{"formula": "CdZnTe2", "sg": "P3m1", "case": "(11-20) surface, 9.0 Å film", "xc": "DFT (PBE)", "E_vac − E_CBM [eV]": 3.7}
{"formula": "Cu6As2P3Br3", "sg": "R3", "xc": "DFT (PBE)", "cell length a [Å]": 11.74, "unit-cell parameter c [Å]": 7.699}
{"formula": "PdAl2", "sg": "Fm-3m", "xc": "DFT (PBE)", "formation energy per atom [eV/atom]": -0.6}
{"formula": "SrPd2As2", "sg": "P4/nmm", "xc": "optB86b-vdW", "DOS within ~0.2 eV of EF [states/eV per atom]": 0.530}
{"formula": "RbSbF6", "sg": "R-3", "xc": "HSEsol", "calculated lowest direct bandgap [eV]": 7.596}
{"formula": "wurtzite CdO", "sg": "P63mc", "xc": "DFT (PBEsol)", "average volume per atom [Å3/atom]": 16, "experimental value": "CdO (Fm-3m): volume 12.95 Å³/atom (diffraction)"}
{"formula": "theta-alumina", "case": "Hg-on-Al substitution (HgAl) (6-fold site), 1 in every 12 substituted", "xc": "DFT (PBE)", "total spin magnetic moment of the cell [μ_B]": 1, "largest local magnetic moment (spin contribution) [μ_B]": 0.200}
{"formula": "calcium titanate", "sg": "R-3", "xc": "r2SCAN+rVV10", "formation energy per atom [eV/atom]": -3.5, "experimental value": "CaTiO3 (Pnma): formation enthalpy -1658.5 kJ/mol (298 K)"}
{"formula": "WZ aluminum arsenide(10-10)", "case": "slab thickness = 10.4 Å", "xc": "HSE06@PBE", "calculated lowest direct bandgap [eV]": 2.364, "experimental value": "bulk AlAs (F-43m): smallest direct gap 2.9 eV (300 K)"}
{"formula": "AgCuAl2(110)", "sg": "Pmmm", "case": "slab thickness = 4.1 Å", "xc": "DFT (PBEsol)", "vacuum work function [eV]": 4.4}
{"formula": "MgZn3O4", "sg": "Pm-3m", "case": "neutral Mg antisite on the Zn site (MgZn), 32-atom supercell, referenced to the pure elements", "xc": "DFT (PBE)", "energy of formation [eV]": -2.8}
{"formula": "HfSnGeSiO8", "sg": "P-1", "xc": "DFT (PBEsol)", "average volume per atom [Å3/atom]": 11}